Computed values

[r2SCAN meta-GGA] Al2O8PV (C2): computed minimum direct energy gap = 4.10 eV
[HSE06 hybrid DFT] AlGeO4Rb (Pna21): computed minimum direct energy gap = 5.62 eV, computed band gap with SOC = 5.62 eV
[HSE06 hybrid DFT] wolframite-type ScNbO4 (P2/c): computed minimum direct energy gap = 5.17 eV; vs measured: band gap 4.8 eV (monoclinic wolframite-type, powder, UV-vis diffuse reflectance)
[HSE06 hybrid DFT] F7Nb3 (I4/mmm): computed minimum direct energy gap = 1.78 eV, computed band gap with SOC = 1.71 eV
[HSE06 hybrid DFT] ordered CaMgSe0.5S1.5 (P2/c): computed minimum direct energy gap = 3.60 eV, computed band gap with SOC = 3.50 eV
[HSE06 hybrid DFT] chalcopyrite As2BeSi: computed minimum direct energy gap = 1.66 eV, computed band gap with SOC = 1.56 eV
[HSE06 hybrid DFT] N7SbSi6 (P31c): computed minimum direct energy gap = 3.56 eV, computed band gap with SOC = 3.46 eV, D_calc = 4.01 g/cm³, formation energy with respect to competing phases = 325 meV/atom
[HSE06 hybrid DFT] O4TaTl3 (P63): computed minimum direct energy gap = 3.90 eV, computed band gap with SOC = 3.47 eV
[r2SCAN meta-GGA] MgO6Sn2Sr (R-3): computed minimum direct energy gap = 3.49 eV
[HSE06 hybrid DFT] Cd3I5 (P3m1): computed minimum direct energy gap = 2.94 eV
[HSE06 hybrid DFT] Hf2O6Zr (P42/nmc): computed minimum direct energy gap = 6.05 eV, D_calc = 9.05 g/cm³, formation energy with respect to competing phases = 45 meV/atom
[HSE06 hybrid DFT] AgCsTe (Cmcm): computed minimum direct energy gap = 2.88 eV, computed band gap with SOC = 2.47 eV